{"compound": "HfNbIr2O8", "space_group": "C2/m, #12", "system": "-1% axial strain in the [001] direction", "method": "GGA-PBEsol", "theoretical band gap [eV]": 0.00}
{"compound": "Sn2S3Se", "system": "two-dimensional crystal", "method": "LDA", "theoretical band gap [eV]": 1.00}
{"compound": "Ga2AlN3", "space_group": "Cm, #8", "system": "+1.5% (001) biaxial strain, out-of-plane dimension fixed", "method": "PBEsol+D3", "theoretical band gap [eV]": 2.23, "measured": "Ga2AlN3 (alloy, P63mc): band gap = 4.09 eV (film, photoluminescence peak)"}
{"compound": "LiCa2LaTi4O12", "space_group": "I4/mmm, #139", "method": "r2SCAN0", "theoretical band gap [eV]": 4.61}
{"compound": "Hf3Se4Te2", "space_group": "P-3m1, #164", "method": "LAK", "theoretical band gap [eV]": 0.00}
{"compound": "WAlN2", "space_group": "P3m1, #156", "system": "+2.4% (0001) biaxial strain", "method": "PW91", "theoretical band gap [eV]": 0.00}
{"compound": "TiTa3Mo4", "space_group": "Cmm2, #35", "system": "-0.5% (010) biaxial strain", "method": "GGA-PBEsol", "theoretical band gap [eV]": 0.00}
{"compound": "P4SeS5", "space_group": "Cm", "system": "at 0.5 GPa", "method": "TPSS", "remark": "doubtful: so small a gap may close between the k-points", "theoretical band gap [eV]": 0.09}